First-principles data

HSE06@PBE run on GeSi5N8 (R-3m), +0.8% biaxial strain in the (0001) plane finished: calculated direct band gap = 3.516 eV
DFT-LDA run on B1 LiBr, at 5 GPa finished: calculated direct band gap = 5.558 eV; vs measured: LiBr (Fm-3m) at ambient pressure: band gap = 7.9 eV
RPBE run on CuInHfTiO6 (No. 146) finished: calculated direct band gap = 1.096 eV
GGA-PBE run on tungsten molybdenum oxide (W2MoO9) (No. 65) finished: calculated direct band gap = 1.020 eV
r²SCAN run on calcite-type NiCO3 finished: calculated direct band gap = 3.078 eV
GW (G0W0@PBE) run on B20 RuGe (remark: doubtful: the step to a band edge, which was taken from another method's bands, may not hold here) finished: calculated direct band gap = 0.358 eV; vs measured: band gap = 0.15 eV (B20 cubic, ceramic, electrical resistivity)
PBE0 run on brookite TiO2 (Pbca) finished: calculated direct band gap = 4.590 eV; vs measured: band gap = 3.2 eV (brookite, approximate)
HSE06@PBE run on 8H-SiC (P63mc), started as P63mc (form 1) finished: calculated direct band gap = 3.906 eV; vs measured: SiC (3C, F-43m): smallest direct gap = 6.0 eV (298 K)
GGA-PBEsol run on zirconium carbide (ZrC) (No. 216), using the TiC cell parameters (remark: doubtful: the gap is so narrow that the bands may be crossed or inverted) finished: calculated direct band gap = 0.407 eV
MS2 run on zirconium sulfide (ZrS2), atomically thin sheet, using the SnS2 cell parameters finished: calculated direct band gap = 2.009 eV
GGA-PBE run on cesium lead bromide (CsPbBr3) (No. 221), using the CsPbI3 cell parameters finished: calculated direct band gap = 2.155 eV
GGA-PBE run on HfMoC2O8 (No. 119), at 1.5 GPa (remark: doubtful: the gap is so narrow that the bands may be crossed or inverted) finished: calculated direct band gap = 0.232 eV
GGA-PBEsol run on GeSe2, atomically thin sheet, biaxially strained in plane by +3.2% (remark: doubtful: the gap is so narrow that the bands may be crossed or inverted) finished: calculated direct band gap = 0.448 eV
DFT-LDA run on Zr3S4Se2 (No. 164) finished: calculated direct band gap = 0.913 eV
HSE06+D3(BJ) run on ordered In0.5Ga0.5Se, atomically thin sheet, uniaxial strain of +0.8% in the sheet plane, transverse to the shortest primitive vector finished: calculated direct band gap = 2.249 eV
HSE06@PBE run on ordered Ge1.5Si1.5N4 (No. 146), +1% strain along [0001], no Poisson relaxation finished: calculated direct band gap = 4.309 eV
PBE0 run on SnSi2O6 (C2), at 9 GPa finished: calculated direct band gap = 6.047 eV
HSE06@PBE run on InGaAlP3 (P3m1), -1% biaxial strain in the (10-10) plane finished: calculated direct band gap = 1.887 eV
GLLB-SC run on α-quartz GeO2 (P3221) finished: calculated direct band gap = 6.317 eV; vs measured: band gap = 6.6 eV (hexagonal, quartz type)
DFT-LDA run on lead hafnium zirconium oxide (Pb2HfZrO6) (No. 99) finished: calculated direct band gap = 2.571 eV
AM05 run on lutetium yttrium scandium oxide (Lu2YSc3O9) (No. 156), -1.5% equibiaxial strain in (0001) finished: calculated direct band gap = 3.869 eV
r²SCAN run on AlGaB2N4 (No. 38), +2% [001] uniaxial strain finished: calculated direct band gap = 3.816 eV
HSE run on titanium tin oxide (Ti2Sn3O10) (No. 65) finished: calculated direct band gap = 3.315 eV
GGA-PBE run on lutetium gallium yttrium nitride (LuGaYN3) (No. 44), at 12 GPa finished: calculated direct band gap = 1.714 eV